Simulation summary

DFT-PBEsol gives zinc-blende CdS in F-43m (-1% uniaxial strain along [110]) a volume per atom of 24.8 A^3/atom. Measurements on unstrained CdS (F-43m) find a volume of 24.81 Å³/atom (diffraction).

PET-OMat-S (machine-learned potential) gives Sr2Au4ZnAgAl4 in C2/m an isotropic aggregate V_S of 1.889 km/s and a θ_D from elastic constants of 226.4 K.

DFT-PBEsol predicts that Hf3InN in Pm-3m (remark: without LO-TO splitting) has a top zone-centre optical mode of 493 cm⁻¹.

HISS+SOC gives Ba4Li3AgP4 in Imm2 a calculated lowest direct band-gap energy E_dir of 1.792 eV.

LAK predicts that CaCu2GeS4 in I222 (remark: doubtful) has a harmonic mean of the directional hole effective masses of 0.977 mₑ.

hybrid DFT (HSE06) predicts that Co4AlGa2Ge in Pmmm has a calculated bandgap of 0.00 eV.

rVV10 gives tetragonal CHN (pressure: 6 GPa) a volume per atom of 9.4 A^3/atom.

DFT-PBEsol predicts that pyrite-type SiO2 in Pa-3 (pressure: 1.5 GPa) (remark: without LO-TO splitting) has a top zone-centre optical mode of 810 cm⁻¹. Experimentally, SiO2 (rutile (stishovite), P42/mnm) at ambient pressure has a highest zone-centre phonon of 967 cm⁻¹ (Raman scattering).

rVV10 predicts that V2Mo2SSe7 in P3m1 has a C13 of 13.31 GPa, a C33 of 51.54 GPa, a C44 of 10.88 GPa, a highest spin moment of any atom of 0.933 Bohr magnetons and a Poisson's ratio ν_H in the Hill approximation of 0.263.

PET-MAD-S 1.6 (machine-learned potential) predicts that InGaBP3 in P63mc (remark: without LO-TO splitting) has a top zone-centre optical mode of 702 cm⁻¹.

hybrid DFT (HSE06) predicts that FePdPt2 in P4/mmm (+0.75% uniaxial strain parallel to [110]) (remark: doubtful) has a degree of spin polarisation around E_F of -34.79 %.

DD-RSH-CAM+SOC predicts that 2H-WSe2 (+6.75% [1-100]/[11-20] shear strain) has a calculated bandgap of 1.38 eV. As measured, unstrained WSe2 (P63/mmc) has a band gap of 1.2 eV (indirect).

hybrid DFT (HSE06) predicts that Sr2Li2CoO2S2 in I4/mmm (+0.75% uniaxial strain parallel to [001]) has a magnetic moment per atom of 0.30 μB per atom.

AM05 gives CaC4Se4 in I41/amd (remark: doubtful) a harmonic mean of the directional hole effective masses of 1.177 mₑ.

DFT (LDA) predicts that ZrTiAs2 in R-3m has a DOS near E_F (about ±0.2 eV) of 0.599 states/eV per atom and an average Fermi velocity of 4.448 10⁵ m/s.

r²SCAN-L predicts that Hf3Te2 in I4/mmm has a DOS near E_F (about ±0.2 eV) of 0.464 states/eV per atom.

DFT (r2SCAN) gives B3Al2N3P2 in R3m a volume per atom of 10.5 A^3/atom.

PET-OMat-S+D3(BJ) (machine-learned potential) gives Hf2SnSSe5 in Cm (uniaxial strain ∥ [010]: +3%, transverse dimensions constant) a strain energy E_s of 7.224 meV atom⁻¹ and an axial stress under uniaxial loading (tensile positive) of 3.108 GPa.

DFT-PBEsol predicts that RbInS2 in R-3m has a θ_D from elastic constants of 264.2 K.

PET-OMAD-S (machine-learned potential) gives half-Heusler TaRuSb a volume per atom of 19.1 A^3/atom.

PET-OMat-S (machine-learned potential) predicts that V8Rh in I4/mmm (uniaxial strain ∥ [001]: +2.4%, transverse dimensions constant) (remark: without LO-TO splitting) has a top zone-centre optical mode of 303 cm⁻¹.

PET-OMAD-S (machine-learned potential) predicts that In3AlP4 in I-42m (-1.6% (100) biaxial strain) has a strain energy E_s of 3.523 meV atom⁻¹ and a mean in-plane stress σ_∥ (positive = tensile) of -1.487 GPa.

rev-vdW-DF2 gives Ba3Ti2S6 in I4/mmm (-1% (001) biaxial strain) a magnetic moment per atom of 0.03 μB per atom.

r²SCAN+rVV10 gives TiPt2Se4Te2 in P-3m1 a magnetic moment per atom of 0.03 μB per atom.

DFT (r2SCAN) gives BaCu2GeS3Se in P1 (+2% (100) biaxial strain, out-of-plane dimension fixed) a lowest Γ-point phonon frequency excluding acoustic modes (imaginary reported as negative) of 40.08 cm⁻¹.

HSEsol predicts that Mg3Ca in Pm-3m (on the lattice of Mg3Y) (remark: without LO-TO splitting) has a top zone-centre optical mode of 249 cm⁻¹.

DFT (r2SCAN) gives HfMoGe in Pnma (+1% (010) biaxial strain) a lowest Γ-point phonon frequency excluding acoustic modes (imaginary reported as negative) of 82.37 cm⁻¹.

hybrid DFT (HSE06) predicts that YScAg2 in Fm-3m has a C44 of 29.24 GPa, a Poisson's ratio ν_H in the Hill approximation of 0.350, an aggregate compressional wave velocity V_P of 4.050 km/s, an isotropic aggregate V_S of 1.947 km/s and a θ_D from elastic constants of 231.6 K.

DFT (r2SCAN) predicts that Mg3PtZn3Ge2 in P-62m has a volume per atom of 17.2 A^3/atom.

hybrid DFT (HSE06) predicts that h-BN (+4.5% [11-20]/[1-100] shear strain) has a calculated lowest direct band-gap energy E_dir of 5.894 eV. When BN (hexagonal (h-BN), P63/mmc) is measured, the smallest direct gap is 6.4 eV (film, 300 K, photocurrent spectroscopy).

r²SCAN+D3(BJ) predicts that KLiTa2O6 in Fm-3m has an E_f of -2.87 eV/atom.

DFT (r2SCAN) gives Ga2AlAsSeS2 in Cm (remark: doubtful) a harmonic mean of the directional hole effective masses of 0.649 mₑ.